Simulation summary

Q: What does r2SCAN meta-GGA give for Ti$_{2}$VIr (space group No. 123)?
A: The max. atomic-sphere spin moment m$_{s}$ is 1.58 μ_B.

Q: What does r2SCAN meta-GGA give for Hf10CrSb5 (space group I422)?
A: The D(E$_{F}$) with spin-orbit interaction is 0.67 per eV per atom.

Q: What does r²SCAN+rVV10 give for Na$_{2}$Pu$_{2}$TiSe$_{6}$ (space group No. 12)?
A: The electronic DOS at the Fermi energy is 0.037 per eV per atom.

Q: What does r2SCAN meta-GGA give for K$_{2}$ZrV$_{2}$O$_{8}$ (space group No. 147)?
A: The basal-plane hole effective mass is 12 m0 and the m$_{h}$* (∥ c) is 11 m0.

Task: estimate the r2SCAN meta-GGA result for NdCoSb$_{2}$ (space group No. 129).
Answer: abs(m$_{s}$) on Co (SOC, no 4f moments) 1.41 μ_B

Task: estimate the r2SCAN meta-GGA result for RhPtGa$_{3}$ (space group No. 71).
Answer: bare Drude plasma energy 5.31 eV, smallest principal Drude plasma energy ħω_p 3.97 eV, position of the lowest plasmon resonance 16.39 eV, localized surface plasmon resonance quality factor −ε$_{1}$/ε$_{2}$ at 633 nm 0.24, solar-weighted absorptance of an optically thick sample 36 % and fraction of daylight transmitted by a 10-nm-thick film 26 %

Q: What does r²SCAN with spin–orbit coupling give for SrAg$_{2}$GeS$_{4}$ (space group No. 31)?
A: The r²SCAN bandgap including SOC is 1.70 eV.
Experimentally, SrAg2GeS4 (tetragonal Ag2BaGeS4 type, I-42m) has a band gap of 1.73 eV (powder, diffuse reflectance).

Task: estimate the r²SCAN shifted to the HSE06 gap result for SrCu(OH)4·H2O (space group P2/c).
Answer: photon energy at which the direct absorption coefficient reaches 1 μm⁻¹ 4.36 eV, computed absorption edge offset above E$_{g}$ 0.05 eV, photon energy at which the direct absorption coefficient reaches 10 μm⁻¹ 6.14 eV, α at 589 nm (direct transitions only) 0.00 per μm and ideal solar conversion efficiency of a 0.5 micron thick PV cell without phonon-assisted absorption 0.0 %

Q: What does r2SCAN meta-GGA give for La$_{2}$Ni$_{4}$CuP$_{3}$ (space group No. 115)?
A: The Ni–Cu nearest-neighbor distance is 2.33 angstrom, the Ni–P nearest-neighbor distance is 2.33 angstrom and the La–Ni nearest-neighbor distance is 3.08 angstrom.

Task: estimate the r2SCAN meta-GGA result for Y3Al5 (space group Cmcm).
Answer: electronic DOS at the Fermi energy 0.53 per eV per atom

Q: What does r2SCAN meta-GGA give for ordered Mg$_{1.5}$Zn$_{1.5}$Al$_{4}$ (space group No. 71)?
A: The single-crystal elastic constant C44 is 29.8 GPa, the single-crystal elastic constant C55 is 22.8 GPa and the single-crystal elastic constant C66 is 29.5 GPa.

Q: What does r2SCAN meta-GGA give for Gd3Ni6Ga2 (space group Im-3m)?
A: The saturation magnetization is 1.49 T and the spin polarization P at the Fermi energy is 17 %.

Task: estimate the r2SCAN meta-GGA result for CsRbCuF4 (space group Cmcm).
Answer: Cu–F nearest-neighbor distance 1.88 angstrom, Rb–F nearest-neighbor distance 2.84 angstrom and Cs–F nearest-neighbor distance 2.97 angstrom

Q: What does r2SCAN meta-GGA give for Li$_{2}$TlIO$_{6}$ (space group No. 146)?
A: The electron effective mass m* is 0.47 m0.

Q: What does r2SCAN meta-GGA give for Sr$_{2}$Pd$_{3}$InGe$_{4}$ (space group No. 115) (remark: metallic, and in good metals electrons carry most of the heat)?
A: The K/μ is 2.68, the longitudinal sound velocity is 4.17 km s⁻¹, the shear wave velocity is 2.08 km s⁻¹, the average acoustic velocity is 2.34 km s⁻¹, the Θ$_{D}$ is 253 K and the lower limit of lattice thermal conductivity is 0.62 W/mK.

Q: What does r2SCAN meta-GGA give for MgZn$_{2}$MnS$_{4}$ (space group No. 121)?
A: The basal-plane hole effective mass is 2.5 m0 and the m$_{h}$* (∥ c) is 0.99 m0.